DFT results

Task: estimate the MACE-MPA-0 (a learned potential that was trained on PBE), at its own relaxed structure and not DFT's result for Co2Si (Pnma).
Answer: heat of formation -0.46 eV per atom
Experiment gives it a formation enthalpy of -27.6 kcal/mol (Co2Si type, orthorhombic).

Task: estimate the vdW-DF3-opt2 result for Zn2In2S5 (R3m).
Answer: heat of formation -0.65 eV per atom

Q: What does rVV10 give for YRh2 (Fd-3m)?
A: The heat of formation is -0.73 eV per atom.
In the lab, it shows a formation enthalpy of -196 kJ/mol (by direct-synthesis calorimetry).

Task: estimate the r2SCAN+rVV10 result for InVO4 (Cmcm).
Answer: heat of formation -2.31 eV per atom

Q: What does optB88-vdW give for Na2MoO4 (Fd-3m)?
A: The heat of formation is -2.30 eV per atom.
Experimentally, it has a formation enthalpy of -1468.1 kJ/mol (298 K).

Q: What does PBE give for Sc5Pb3 (P63/mcm)?
A: The heat of formation is -0.47 eV per atom.
In the lab, Sc5Pb3 (P63/mcm) shows a formation enthalpy of -490 kJ/mol (give or take 0.03, by direct synthesis calorimetry).

Q: What does vdW-DF2 give for rock-salt CoO (Fm-3m)?
A: The heat of formation is -0.92 eV per atom.
When CoO (Fm-3m) is measured, the formation enthalpy is -237.9 kJ/mol.

Q: What does BLYP give for EuSe2 (I4/mcm)?
A: The heat of formation is -1.35 eV per atom.

Task: estimate the vdW-DF3-opt2 result for Li2ZnSnSe4 (Pc).
Answer: heat of formation -0.80 eV per atom

Task: estimate the LDA result for Tl2Hg3S4 (C2/c).
Answer: heat of formation -0.23 eV per atom

Q: What does r2SCANh give for tetragonal spinel LiZnNbO4 (P4322)?
A: The heat of formation is -2.49 eV per atom.

Task: estimate the revTPSS result for perovskite SmCrO3.
Answer: heat of formation -2.85 eV per atom

Q: What does PBE give for K2Mn(SO4)2·2H2O (P-1)?
A: The heat of formation is -1.47 eV per atom.
Measurements on K2Mn(SO4)2(H2O)2 (phase not stated) find a formation enthalpy of -743.7 kcal/mol (298 K).

Task: estimate the PBE+D3 result for HoAu2 (I4/mmm).
Answer: heat of formation -0.89 eV per atom

Q: What does B3LYP give for KH (Fm-3m)?
A: The heat of formation is -0.31 eV per atom.
Experiment gives it a formation enthalpy of -0.299 eV/atom (powder, tabulated standard enthalpy of formation).

Q: What does r2SCAN+D3 give for chalcopyrite ZnSiAs2 (I-42d)?
A: The heat of formation is -0.27 eV per atom.
Experiment gives ZnSiAs2 (I-42d) a formation enthalpy of -0.241 eV/atom.

Q: What does PBEsol give for rhombohedral perovskite CsGeCl3?
A: The heat of formation is -1.40 eV per atom.

Q: What does BEEF-vdW, with its ensemble's spread give for C14 ScMn2 (P63/mmc)?
A: The heat of formation is -0.15 eV per atom.

Q: What does r2SCAN+D3 give for Tl2S (R3)?
A: The heat of formation is -0.43 eV per atom.
As measured, Tl2S (R-3) has a formation enthalpy of -97.1 kJ/mol (298 K).

Q: What does r2SCANh give for Cs2MgGe3Se8 (P212121)?
A: The heat of formation is -0.88 eV per atom.

Task: estimate the PBE result for Zn2MoO4(TeO3) (P21).
Answer: heat of formation -1.55 eV per atom

Q: What does r²SCAN give for laurite (RuS2)?
A: The heat of formation is -0.70 eV per atom.
In experiments on it, the formation enthalpy is -47.7 kcal/mol (laurite).

Q: What does BEEF-vdW, with its ensemble's spread give for CrC6O6 (Pnma)?
A: The heat of formation is -0.81 eV per atom.

Task: estimate the revTPSS result for MgCr2O4 (Cmcm).
Answer: heat of formation -2.23 eV per atom
Experiment gives MgCr2O4 (Fd-3m) a formation enthalpy of -1778 kJ/mol (298 K).